First-principles data

hexagonal Mn$_{2}$SrBaO$_{6}$ (P$\bar{6}$m2), no spin by GGA-PBE => volume per atom 13 Å³/atom
NbAl2 (Fm-3m) by revPBE (remark: doubtful) => mean Fermi velocity ⟨v$_{F}$⟩ 3.682 10⁵ m/s
2H-stannic sulfide (P$\bar{3}$m1) by r²SCAN+rVV10 (remark: without LO-TO splitting) => highest optical phonon frequency at Γ 351 cm⁻¹ [experimental value: highest zone-centre phonon 339 cm⁻¹ (single crystal, room-temperature far-infrared reflectivity)]
Mg6CoNi2 (P2) by DFT-LDA => N(E) within ~0.4 eV of E$_{F}$ 0.696 states/eV per atom, maximum site-projected spin moment 0.001 μB
tetragonal Zn$_{4}$SSe$_{2}$Te (I$\bar{4}$), +2.25% uniaxial strain along [100] by PET-OMAD-S (machine-learned potential) => volume per atom 23 Å³/atom
tetragonal NiPt$_{2}$Fe (P4/mmm), at 1.5 GPa by SevenNet-l3i5 (machine-learned potential) => volume per atom 14 Å³/atom
ReSSe, two-dimensional (2D) nanosheet by GGA-PBEsol (remark: doubtful) => WF 4.3 eV
trigonal Nb$_{2}$HfC$_{2}$Si (P3m1) by MACE-MPA-0 (machine-learned potential) => E$_{form}$ -0.6 eV/atom